[r2SCAN+rVV10 and r2SCAN] zinc beryllium telluride Zn3BeTe4 [I-42m]: position of the strongest Raman peak = 89 cm⁻¹, area percentage of the strongest Raman peak = 22, absolute Raman efficiency of the dominant peak = 310 ×10⁻⁹ per cm per sr, spectrally integrated Raman efficiency (all bands) = 1400 ×10⁻⁹ per cm per sr, average ion-clamped dielectric constant = 7.60
[r2SCAN+rVV10 and r2SCAN] AgGaP2S6 [C2]: position of the strongest Raman peak = 373 cm⁻¹, area percentage of the strongest Raman peak = 28, absolute Raman efficiency of the dominant peak = 1600 ×10⁻⁹ per cm per sr, spectrally integrated Raman efficiency (all bands) = 5900 ×10⁻⁹ per cm per sr, average ion-clamped dielectric constant = 6.57
[DFT-r2SCAN] LiBF4 [P3121]: position of the strongest Raman peak = 788 cm⁻¹, area percentage of the strongest Raman peak = 50, absolute Raman efficiency of the dominant peak = 8.1 ×10⁻⁹ per cm per sr, spectrally integrated Raman efficiency (all bands) = 16 ×10⁻⁹ per cm per sr, average ion-clamped dielectric constant = 1.68
[DFT-r2SCAN] SrZn2O3 [Immm]: position of the strongest Raman peak = 383 cm⁻¹, area percentage of the strongest Raman peak = 55, absolute Raman efficiency of the dominant peak = 29 ×10⁻⁹ per cm per sr, spectrally integrated Raman efficiency (all bands) = 52 ×10⁻⁹ per cm per sr, average ion-clamped dielectric constant = 4.14
[DFT-r2SCAN] BaZn2Si2O7 [Cmcm]: position of the strongest Raman peak = 957 cm⁻¹, area percentage of the strongest Raman peak = 22, absolute Raman efficiency of the dominant peak = 20 ×10⁻⁹ per cm per sr, spectrally integrated Raman efficiency (all bands) = 92 ×10⁻⁹ per cm per sr, average ion-clamped dielectric constant = 2.88
[r2SCAN+rVV10 and r2SCAN] zinc telluride ZnTe [P63mc]: position of the strongest Raman peak = 180 cm⁻¹, area percentage of the strongest Raman peak = 17, absolute Raman efficiency of the dominant peak = 7.5 ×10⁻⁹ per cm per sr, spectrally integrated Raman efficiency (all bands) = 45 ×10⁻⁹ per cm per sr, average ion-clamped dielectric constant = 7.78 [observed: ZnTe (F-43m): electronic permittivity 7.3 (optical dielectric constant)]
[r2SCAN+rVV10 and r2SCAN] MgBe2Te3 [Cc]: position of the strongest Raman peak = 130 cm⁻¹, area percentage of the strongest Raman peak = 21, absolute Raman efficiency of the dominant peak = 160 ×10⁻⁹ per cm per sr, spectrally integrated Raman efficiency (all bands) = 780 ×10⁻⁹ per cm per sr, average ion-clamped dielectric constant = 6.28
[DFT-r2SCAN] monoclinic LaTaO4: position of the strongest Raman peak = 726 cm⁻¹, area percentage of the strongest Raman peak = 18, absolute Raman efficiency of the dominant peak = 190 ×10⁻⁹ per cm per sr, spectrally integrated Raman efficiency (all bands) = 1000 ×10⁻⁹ per cm per sr, average ion-clamped dielectric constant = 4.72 [observed: electronic permittivity 4.63 (monoclinic P21/c, ceramic, 300 K, infrared reflectivity fit)]
[DFT-r2SCAN] lutetium yttrium oxide LuY7O12 [I212121]: position of the strongest Raman peak = 376 cm⁻¹, area percentage of the strongest Raman peak = 22, absolute Raman efficiency of the dominant peak = 44 ×10⁻⁹ per cm per sr, spectrally integrated Raman efficiency (all bands) = 200 ×10⁻⁹ per cm per sr, average ion-clamped dielectric constant = 3.76
[DFT-r2SCAN] Hg2OCl [C2/c]: position of the strongest Raman peak = 153 cm⁻¹, area percentage of the strongest Raman peak = 30, absolute Raman efficiency of the dominant peak = 1600 ×10⁻⁹ per cm per sr, spectrally integrated Raman efficiency (all bands) = 5500 ×10⁻⁹ per cm per sr, average ion-clamped dielectric constant = 6.13
[r2SCAN+rVV10 and r2SCAN] TlSbP2S6 [P21]: position of the strongest Raman peak = 289 cm⁻¹, area percentage of the strongest Raman peak = 9, absolute Raman efficiency of the dominant peak = 1500 ×10⁻⁹ per cm per sr, spectrally integrated Raman efficiency (all bands) = 17000 ×10⁻⁹ per cm per sr, average ion-clamped dielectric constant = 6.62
[r2SCAN+rVV10 and r2SCAN] Ba2GeTe2F2 [P-4m2]: position of the strongest Raman peak = 92 cm⁻¹, area percentage of the strongest Raman peak = 54, absolute Raman efficiency of the dominant peak = 6100 ×10⁻⁹ per cm per sr, spectrally integrated Raman efficiency (all bands) = 11000 ×10⁻⁹ per cm per sr, average ion-clamped dielectric constant = 6.47
[DFT-r2SCAN] strontium bismuth oxide SrBi2O6 [P-31m]: position of the strongest Raman peak = 577 cm⁻¹, area percentage of the strongest Raman peak = 82, absolute Raman efficiency of the dominant peak = 910 ×10⁻⁹ per cm per sr, spectrally integrated Raman efficiency (all bands) = 1100 ×10⁻⁹ per cm per sr, average ion-clamped dielectric constant = 4.05
[DFT-r2SCAN] Na3VO3S [R3c]: position of the strongest Raman peak = 847 cm⁻¹, area percentage of the strongest Raman peak = 25, absolute Raman efficiency of the dominant peak = 140 ×10⁻⁹ per cm per sr, spectrally integrated Raman efficiency (all bands) = 570 ×10⁻⁹ per cm per sr, average ion-clamped dielectric constant = 3.13
[DFT-r2SCAN] cubic Laves phase HfNi2: position of the strongest Raman peak = 131 cm⁻¹
[DFT-r2SCAN] niobium oxide Nb2O5 [C2]: position of the strongest Raman peak = 407 cm⁻¹, area percentage of the strongest Raman peak = 22, absolute Raman efficiency of the dominant peak = 420 ×10⁻⁹ per cm per sr, spectrally integrated Raman efficiency (all bands) = 1900 ×10⁻⁹ per cm per sr, average ion-clamped dielectric constant = 6.25
[DFT-r2SCAN] GaAlN2 [Pmc21]: position of the strongest Raman peak = 581 cm⁻¹, area percentage of the strongest Raman peak = 20, absolute Raman efficiency of the dominant peak = 31 ×10⁻⁹ per cm per sr, spectrally integrated Raman efficiency (all bands) = 160 ×10⁻⁹ per cm per sr, average ion-clamped dielectric constant = 4.76 [observed: Al0.5Ga0.5N (alloy, P63mc): electronic permittivity 4.4 (film, in the basal plane, infrared ellipsometry)]
[DFT-r2SCAN] cubic TmH2: position of the strongest Raman peak = 1203 cm⁻¹
[DFT-r2SCAN] ilmenite-type CuVO3 [R-3]: position of the strongest Raman peak = 680 cm⁻¹, area percentage of the strongest Raman peak = 57, absolute Raman efficiency of the dominant peak = 180000 ×10⁻⁹ per cm per sr, spectrally integrated Raman efficiency (all bands) = 320000 ×10⁻⁹ per cm per sr, average ion-clamped dielectric constant = 17.60
[DFT-r2SCAN] yttrium carbide Y4C3 [I-43d]: position of the strongest Raman peak = 128 cm⁻¹, area percentage of the strongest Raman peak = 55, absolute Raman efficiency of the dominant peak = 27000 ×10⁻⁹ per cm per sr, spectrally integrated Raman efficiency (all bands) = 49000 ×10⁻⁹ per cm per sr, average ion-clamped dielectric constant = 13.75
[r2SCAN+rVV10 and r2SCAN] Ba4BiAsO [I4mm]: position of the strongest Raman peak = 71 cm⁻¹, area percentage of the strongest Raman peak = 47, absolute Raman efficiency of the dominant peak = 1400 ×10⁻⁹ per cm per sr, spectrally integrated Raman efficiency (all bands) = 3100 ×10⁻⁹ per cm per sr, average ion-clamped dielectric constant = 8.17
[DFT-r2SCAN] monoclinic InNbO4: position of the strongest Raman peak = 496 cm⁻¹, area percentage of the strongest Raman peak = 14, absolute Raman efficiency of the dominant peak = 170 ×10⁻⁹ per cm per sr, spectrally integrated Raman efficiency (all bands) = 1200 ×10⁻⁹ per cm per sr, average ion-clamped dielectric constant = 4.84
[DFT-r2SCAN] M'-LuTaO4 [P2/c]: position of the strongest Raman peak = 821 cm⁻¹, area percentage of the strongest Raman peak = 33, absolute Raman efficiency of the dominant peak = 260 ×10⁻⁹ per cm per sr, spectrally integrated Raman efficiency (all bands) = 790 ×10⁻⁹ per cm per sr, average ion-clamped dielectric constant = 4.40 [observed: electronic permittivity 4.18 (M'-type fergusonite, P2/a, ceramic, 300 K, infrared reflectivity fit)]
[DFT-r2SCAN] BaSrCaSeO6 [F-43m]: position of the strongest Raman peak = 745 cm⁻¹, area percentage of the strongest Raman peak = 50, absolute Raman efficiency of the dominant peak = 160 ×10⁻⁹ per cm per sr, spectrally integrated Raman efficiency (all bands) = 310 ×10⁻⁹ per cm per sr, average ion-clamped dielectric constant = 3.73